Computed values

At the r2SCAN meta-GGA level, Ag2ZnSiO4 (space group Pc) (+1.6% biaxial strain in the (001) plane) shows a unit-cell parameter a of 5.563 angstrom, a lattice parameter b of 5.545 angstrom, a c of 8.721 angstrom, a crystallographic density Dx of 5.883 g/cc, an avg. NN distance rNN of 1.850 angstrom and a min. Si–1NN distance of 1.635 angstrom. As measured, Ag2ZnSiO4 (Pc) has a = 5.42 Å (powder X-ray diffraction, on the paper's own axes).